When FeTi2F9 (P-3m1) is calculated with TM (remark: doubtful: it includes the strain energy of another functional's geometry), the E_form is -3.07 eV/atom.
When Sn3TiS6Te2 (P3m1) is calculated with rSCAN (remark: doubtful: it includes the strain energy of another functional's geometry), the E_form is -0.59 eV/atom.
When Nb2Mg4O9 (P63/m) is calculated with r²SCAN, the E_form is -3.00 eV/atom. In the lab, Nb2Mg4O9 (P-3c1) shows a formation enthalpy of -4424 kJ/mol (powder, DSC heat of reaction of MgO with Nb2O5).
We ran MS-PBEl on LiRu3C (Pm-3m) and found that its E_form is 0.35 eV/atom.
When ordered Hg0.4Cd0.6Se0.8Te0.2 (Imm2) is calculated with r²SCAN, the E_form is -0.51 eV/atom.
We ran BEEF-vdW on ZrPt8 (I4/mmm) and found that its E_form is -0.50 eV/atom.
We ran r²SCAN on AlNi2Ti (P4/mmm) and found that its E_form is -0.52 eV/atom.
We ran rMS-RPBEl on Pt2PdTi3Si3 (P3m1) (remark: doubtful: it includes the strain energy of another functional's geometry) and found that its E_form is -0.43 eV/atom.
We ran r²SCAN on Ag6SbPSe6 (R3) and found that its E_form is -0.15 eV/atom.
We ran PET-OMat-S (machine-learned potential) on SnNb (R-3m) and found that its E_form is 0.09 eV/atom.
We ran mBEEF on NbCoPb2O6 (Fm-3m) and found that its E_form is -1.81 eV/atom.
We ran SevenNet-0 (machine-learned potential) on Ru7Al (Fm-3m) and found that its E_form is -0.08 eV/atom.
We ran r²SCAN+rVV10 on Au9Zn2 (C2/m) (remark: doubtful: it includes the strain energy of another functional's geometry) and found that its E_form is -0.09 eV/atom.
When ZrIn2Cl6 (R-3) is calculated with rev-vdW-DF2, the E_form is -1.59 eV/atom.
When zinc-blende InSb (F-43m) is calculated with PBEsol, the E_form is -0.07 eV/atom. Experimentally, it has a formation enthalpy of -30.5 kJ/mol (cubic, 298 K).
We ran MACE-MPA-0 (machine-learned potential) on Cd2GeSe4 (Aem2) and found that its E_form is -0.41 eV/atom.
We ran LDA on PbFe7 (I4/mmm) and found that its E_form is 0.23 eV/atom.
When Os3MnHf2 (R-3m) is calculated with PET-OMat-S (machine-learned potential), the E_form is -0.41 eV/atom.
We ran LDA on tetragonal ReCsO4 (I41/amd) (remark: doubtful: it includes the strain energy of another functional's geometry) and found that its E_form is -2.16 eV/atom. Experiment gives ReCsO4 (Pnma) a formation enthalpy of -1076 kJ/mol, or -1.859 eV/atom (298 K).
When ordered CdSi0.5Ge0.5P1.5As0.5 (P1) is calculated with SCAN (remark: doubtful: it includes the strain energy of another functional's geometry), the E_form is -0.18 eV/atom.
We ran vdW-DF-cx on SnCdGeO5 (C2/c) (remark: doubtful: it includes the strain energy of another functional's geometry) and found that its E_form is -1.65 eV/atom.
We ran HSE06 on BiGaPt2Hf2 (P-4m2) and found that its E_form is -0.99 eV/atom.
When GaMnNb (P63/mmc) is calculated with LDA, the E_form is -0.18 eV/atom.
We ran MACE-MPA-0 (machine-learned potential) on HfLaNO2 (Pmma) and found that its E_form is -2.85 eV/atom.